r2SCAN meta-GGA predicts that Mn2CuAl in C2/m has a rigidity modulus of 59 GPa and a Young's modulus of 150 GPa.
r²SCAN+rVV10 predicts that Be2 C1 in Fm-3m has a compression modulus of 208 GPa.
AFQMC on cohesion (against r²SCAN) predicts that antifluorite Li<sub>2</sub>O has an auxiliary-field quantum Monte Carlo correction to the cohesive energy of 0.05 eV/atom.
r2SCAN meta-GGA predicts that F1 La1 in F-43m has a D<sub>calc</sub> of 5.30 g/cc and a cohesion energy of 5.10 eV/atom.
r²SCAN with spin-orbit coupling in second variation predicts that Fe3 Os1 Zr2 in P6<sub>3</sub>/mmc has an orbital contribution μ<sub>L</sub> to the moment of the most magnetic atom in r²SCAN of 0.049 Bohr magnetons.
GW (G₀W₀@r²SCAN) gives defect chalcopyrite CdGa2Te4 in I-4 (start: r²SCAN) a calculated band gap E<sub>g</sub> of 2.19 eV.
r²SCAN+U+rVV10 predicts that LaCu2MnFeTc3O12 in P1 has a rigidity modulus of 96 GPa and a Young's modulus of 252 GPa.
HSE06 hybrid DFT gives Cu3In3Ga2P2S6 in P-42c a calculated band gap E<sub>g</sub> of 1.63 eV.
Experimentally, P2 Sn1 Zn1 (chalcopyrite, I-42d) has a density of 4.53 g/cm³ (from lattice constants). r2SCAN meta-GGA gives P2 Sn1 Zn1 in P-4m2 a D<sub>calc</sub> of 4.52 g/cc and a cohesion energy of 3.15 eV/atom.
r²SCAN+U predicts that Ba1 Cu1 Fe1 O3 in Cmce has a mean atomic volume of 16.7 Å^3/atom.
r²SCAN+U gives the (100) surface of Mo2O3 in Pbcn a surface energy of 1.47 J m⁻².
r2SCAN meta-GGA predicts that Ca1 N2 Sn1 Zn1 in R-3m (remark: the magnetic order is undecided) has a magnetic moment per atom of 0.00 μ_B/atom.
r2SCAN meta-GGA gives Cu2 Mo1 O5 in C2/m a stabilisation energy of spiral magnetic order with respect to the lowest-energy collinear order of 0.0 meV per magnetic atom, a turn angle per unit length of the magnetic spiral of 0 ° per nm, a departure from collinearity between the closest mutually rotated neighbouring moments in the spiral of 0.00 ° and a proportion of the spin-twist energy penalty cancelled by competing interactions of 5 %.
r2SCAN meta-GGA predicts that Ge1 O8 Si3 in Cc has a calculated minimum direct band gap of 5.76 eV.
PET-OMat, harmonic, on a structure that the potential relaxed and DFT didn't predicts that Cu2 O6 Rh1 Ti1 in Cccm has a lowest zone-center optical phonon frequency (MLIP, imaginary shown as negative) of -67 cm^-1, a maximum phonon frequency at Γ from a machine-learned interatomic potential (no NAC) of 720 cm^-1, a lowest cell-doubling zone-boundary phonon frequency (MLIP, imaginary modes shown as negative) of -47 cm^-1, a MLIP minimum phonon frequency ω<sub>min</sub> (negative if imaginary, otherwise 0) of -67 cm^-1 and a highest phonon frequency from a machine-learned interatomic potential of 755 cm^-1.
Measurements on Cd2Os2O7 (Fd-3m) find an ordered moment of 0.59 μB (for Os, by neutron diffraction). HSE06 hybrid DFT predicts that Cd2Os2O7 in Fd-3m has a largest atomic magnetic moment of 1.27 Bohr magnetons, a magnetization of 0.00 T and an energy of the lowest non-ferromagnetic order relative to the ferromagnetic state of -179 meV per magnetic atom.
r²SCAN+rVV10 gives GeTaS4 in I-42m a D<sub>calc</sub> of 4.34 g/cc, an energy relative to the most stable decomposition products of 223 meV/atom, a cohesion energy of 4.70 eV/atom and a DOS at the Fermi level of 0.25 per eV per atom.
r2SCAN meta-GGA predicts that the (010) surface of CrMnFeC in Pna21 has a surface energy of 2.36 J m⁻².
r²SCAN+rVV10 gives Bi4 Ca1 Cd2 Mg3 in C2/m a mean atomic volume of 28.9 Å^3/atom.
r²SCAN+rVV10 predicts that Ta3Al3Bi4 in Cm has a D<sub>calc</sub> of 10.01 g/cc, an energy relative to the most stable decomposition products of 83 meV/atom, a cohesion energy of 4.75 eV/atom and a DOS at the Fermi level of 0.35 per eV per atom.
r2SCAN meta-GGA gives Ga2 O6 Ti1 Zn1 in C2/m a ΔE<sub>f</sub> of -2.34 eV/atom.
r2SCAN meta-GGA gives Mn9Ga5Al2 in P4/mmm a compression modulus of 83 GPa.
r2SCAN meta-GGA gives Bi2SnS5 in P21/m a ΔE<sub>f</sub> of -0.43 eV/atom.
r2SCAN meta-GGA gives a (100)-oriented B1 Li1 O2 surface in P4<sub>1</sub>2<sub>1</sub>2 a surface energy of 0.70 J m⁻².